Q: What does PET-MAD-S 1.6+D3(BJ) (machine-learned potential) give for C4H6N4O3S2 [P-1] (-1% biaxial strain in the (100) plane)?
A: The average volume per atom is 10.5 Å^3/atom.
Measurements on unstrained C4H6N4O3S2 (P-1) find a volume of 10.81 Å³/atom (100 K, diffraction).

Q: What does r²SCAN give for Ti3Si5Ge [C2] (-1.5% uniaxial strain along [100])?
A: The average volume per atom is 14.1 Å^3/atom.

Task: estimate the r²SCAN result for SrMoFeP2 [I-4m2].
Answer: average volume per atom 18.7 Å^3/atom

Task: estimate the PET-OMat-S (machine-learned potential) result for TiAuNiGa [F-43m].
Answer: average volume per atom 15.0 Å^3/atom

Task: estimate the r2SCAN+D4 result for C4H4GaI3N2 [P-1] (-2.4% biaxial strain in the (010) plane).
Answer: average volume per atom 18.9 Å^3/atom
Experiment gives unstrained C4H4GaI3N2 (P-1) a volume of 19.56 Å³/atom (123 K, diffraction).

Q: What does LDA give for TaPd3 [Pmmn]?
A: The average volume per atom is 14.7 Å^3/atom.
In the lab, TaPd3 (I4/mmm) shows a volume of 15.01 Å³/atom (diffraction).

Q: What does r2SCAN+rVV10 give for YCoC [P42/mmc]?
A: The average volume per atom is 15.1 Å^3/atom.

Q: What does PET-OMat-S (machine-learned potential) give for Nb3Co4Ag [P3m1]?
A: The average volume per atom is 14.8 Å^3/atom.

Task: estimate the r²SCAN result for Y2Pt6B [Fm-3m].
Answer: average volume per atom 16.3 Å^3/atom

Q: What does EAM (force field) give for FeCo8 [I4/mmm] (-1% uniaxial strain along [100])?
A: The average volume per atom is 11.2 Å^3/atom.

Task: estimate the PBEsol result for CrCoCuCd [P4/nmm].
Answer: average volume per atom 13.3 Å^3/atom

Task: estimate the WC result for MgGeN2 [R-3m].
Answer: average volume per atom 9.7 Å^3/atom

Q: What does PET-OMat-S (machine-learned potential) give for MnFe3Pb4 [R3]?
A: The average volume per atom is 20.2 Å^3/atom.

Q: What does r2SCAN+D3(BJ) give for HfCl2 [Fmm2]?
A: The average volume per atom is 21.0 Å^3/atom.

Task: estimate the PBEsol result for Ca2SnZnO4 [P2/m] (at 16 GPa).
Answer: average volume per atom 12.0 Å^3/atom

Task: estimate the HSE06+D3 result for C16H28N2O2Hg [C2].
Answer: average volume per atom 8.8 Å^3/atom